With PET-OMat-S (machine-learned potential), we obtain for gold on the copper site (AuCu) (next to 6 Al and 4 Co) in CoCuAl2 (space group #65) (1 in 9) a substitution energy of 0.07 eV.
Calculations on the (100) surface of Ru2NiAl3 (space group #65) (8.2 Å film) with GGA-PBEsol yield a calculated electronic band gap of 0.00 eV.
Calculations on Si2CGe (space group #122) with MACE-MPA-0 (machine-learned potential) yield a C44 of 55.32 GPa, a νH of 0.348, a Vickers hardness predicted by an empirical model of 5.863 GPa, a polycrystalline longitudinal sound velocity of 6.550 km s⁻¹, a polycrystalline transverse sound velocity of 3.163 km s⁻¹ and a θD from elastic constants of 428.6 K.
With GGA-PBE, we obtain for the (010) surface of Ta2NbC3 (space group #71) (6.7 Å film) (remark: doubtful) an average DOS within approximately ±0.2 eV of the Fermi level of 0.354 states/eV per atom.
With GGA-PBEsol, we obtain for the (110) surface of CoNi2Cu2 (space group I4/mmm) (6.9 Å film) an average DOS within approximately ±0.2 eV of the Fermi level of 1.380 states/eV per atom, an electron spin polarization in an energy window around EF of -72.66 % and a highest spin magnetic moment among all atomic sites of 1.807 μB.
Calculations on the (11-20) surface of rhombohedral tetraaluminium tricarbide (8.4 Å film) with LDA (remark: doubtful: it includes the strain energy of another functional's geometry) yield a surface energy of 2.20 J/m².
Calculations on gallium on the tin site (GaSn) (site 2 of 2) in ZrTiSn2S8 (space group #156) (1 in 6) with LDA (remark: doubtful: the moment doesn't fit the electron count, so bands are partly filled on this k-mesh) yield a total spin moment ms of the cell of 0.736 μB and a highest spin magnetic moment among all atomic sites of 0.100 μB.
With GGA-PBE, we obtain for CuGaSeTe (space group #9) a lowest ω_opt(Γ) (< 0 if imaginary) of 58.94 cm⁻¹.
With GGA-PBE, we obtain for Co2AlFe (space group #123) (remark: doubtful: the average over energy may be far from the value at the Fermi level itself, and can even change the other way) an average DOS within approximately ±0.4 eV of the Fermi level of 0.500 states/eV per atom and an electron spin polarization in an energy window around EF of -0.74 %.
Calculations on Co3NiGeSi3 (space group Pm) with PET-OMat-S (machine-learned potential) yield a bulk elastic modulus of 172 GPa.
Calculations on the (100) surface of Nb2W2Mo (space group C2/m) (12.9 Å film) with LDA yield a surface energy of 3.13 J/m².
With HSE, we obtain for a (110) film of AgCl (about 10 Å thick, with Cu for the outermost Ag) a calculated electronic band gap of 2.16 eV.
With LDA, we obtain for Co substituting for Si (next to 1 Ge and 3 Si) in GeSi2 (space group P-3m1) (under -1.2% of biaxial strain in the (0001) plane ({111} on the underlying cubic axes), 1 in 36) (remark: doubtful: it includes the strain energy of another functional's geometry) a substitution energy of 0.97 eV.
With PW91, we obtain for a 2D sheet of HfSeTe (space group #156) (1 layer) an average DOS within approximately ±0.2 eV of the Fermi level of 0.223 states/eV per atom.
With GGA-PBEsol, we obtain for a neutral O vacancy (3-fold site) in M'-YTaO4 (space group P2/c) (24-atom cell, from the pure elements) (remark: doubtful: it includes the strain energy of another functional's geometry) an E_f of 6.86 eV.
With GGA-PBE, we obtain for the (11-20) surface of YLuAsBi (space group #160) (6.3 Å film) a CBM depth below vacuum of 3.89 eV.
With vdW-DF-C09, we obtain for the (100) surface of NbMoPd2Si2 (space group #31) (7.4 Å film) a work function φ of 4.38 eV.
With PET-OMAD-S+D3(BJ) (machine-learned potential), we obtain for cubic gallium mononitride a volume of 11.2 Å³ per atom. As measured, GaN (P63mc) has a volume of 11.52 Å³/atom (diffraction).
Calculations on a film with its surfaces parallel to the (10-10) planes of Al5GaN6 (about 9 Å thick ({11-20} on the underlying hexagonal axes)) with GGA-PBEsol yield a CBM depth below vacuum of 3.07 eV.
Calculations on the (100) surface of Pb6S3SeTe2 (space group C2/m) (6.6 Å film) with GGA-PBE yield an average nearest-neighbour interatomic distance of 2.828 Å, a vertical distance between the film's topmost and bottommost nuclei of 5.022 Å and a minimum atomic pair distance r_min of 2.564 Å.
With GGA-PBEsol, we obtain for WRuO4 (space group #65) a bulk elastic modulus of 281 GPa.
With GGA-PBE, we obtain for the (100) surface of CGeSi4 (space group #44) (5.4 Å film) an average DOS within approximately ±0.2 eV of the Fermi level of 0.520 states/eV per atom.
Calculations on arsenic on the oxygen site (AsO) (next to 1 Ti) in Ba2ZrTiO6 (space group #99) (1 in 24) with GGA-PBE yield a total spin moment ms of the cell of 1 μB and a highest spin magnetic moment among all atomic sites of 0.621 μB.
Calculations on Ga6P3Sb2As (space group Pm) with HSE06@PBE yield a calculated electronic band gap of 0.83 eV.